According to rev-vdW-DF2, MgSnO2 (space group P4/nmm) has a harmonic mean of the directional hole effective masses of 1.099 mₑ.

At the hybrid DFT (HSE06) level, OS3Zn4 (space group P3m1, trigonal) (biaxial ε∥ = +2%, (0001) plane) shows a theoretical lowest direct bandgap of 2.227 eV.

At the DFT-PBEsol level, O6Si2Sn (space group C222, orthorhombic) shows a mean atomic volume of 16.3 Å^3/atom.

At the DFT-PBE level, ZnHgTe2 (space group R3m) (-1% biaxial strain in the (0001) plane) shows a strain along the (0001) plane normal of 0.678 %.

Experimentally, unstrained EuSe (NaCl type, Fm-3m) has an ordered moment of 6.96 μB (for Eu, extrapolated to 0 K). At the DFT (LDA) level, EuSe (space group Fm-3m) (on the lattice of EuS) shows an average Fermi velocity of 1.869 10⁵ m/s and a largest local spin magnetic moment μ_spin of 6.662 Bohr magnetons.

According to DFT-PBE, Br3Cs2I3Sn (space group Fmm2, orthorhombic) (biaxial ε∥ = +2.25%, (001) plane) has an a-axis lattice constant of 11.86 Å, a unit cell dimension b of 11.99 Å, a c-axis lattice parameter of 11.51 Å, a ρ of 4.081 g/cm^3, an average distance from each atom to its closest neighbor of 3.069 Å and a smallest first-neighbour distance of iodine of 2.894 Å.

In the lab, unstrained SZn (F-43m) shows a volume of 19.09 Å³/atom (diffraction). According to Stillinger-Weber (force field), sphalerite (SZn) (+1% uniaxial deformation along [111]) has a mean atomic volume of 19.8 Å^3/atom.

At the DFT-PBE level, Ag2Se (space group I4/mmm, tetragonal) (biaxial ε∥ = -1%, (001) plane) shows a lowest Γ-point phonon frequency excluding acoustic modes (imaginary reported as negative) of 36.67 cm⁻¹.

At the DFT (LDA) level, GeHfO4 (space group I-4m2, tetragonal) shows an E_f of -2.86 eV per atom.

According to GLLB-SC, CaO6SrTi2 (space group Cmmm, orthorhombic) (biaxial ε∥ = +2%, (001) plane) has a theoretical lowest direct bandgap of 4.076 eV.

According to hybrid DFT (HSE06), Br2IRb (space group P4/mmm, tetragonal) has a theoretical lowest direct bandgap of 1.692 eV.

According to DFT-PBE, As2PbRh (space group R3m, rhombohedral) (at 4 GPa) (remark: doubtful: it relaxed to a cell whose proportions differ from the given one's by over 8%) has a theoretical E_gap of 0.00 eV.

At the REBO (force field) level, a two-dimensional structure of MoS2 (ε = +2% along the shortest lattice translation, zero transverse strain) (remark: without LO-TO splitting) shows a highest Γ-point phonon frequency of 500 cm⁻¹.

According to DFT-PBE, Co3NiPdPt (space group Pmm2, orthorhombic) has an E_f of 0.01 eV per atom.

Measurements on unstrained AlCu (C2/m) find a volume of 14.03 Å³/atom (diffraction). According to DFT-PBEsol, AlCu (space group P-6m2, hexagonal) (-2% uniaxial deformation along [1-100]) has a mean atomic volume of 13.2 Å^3/atom.

According to DFT (LDA), Ca2PtZn (space group Amm2, orthorhombic) has a theoretical E_gap of 0.00 eV.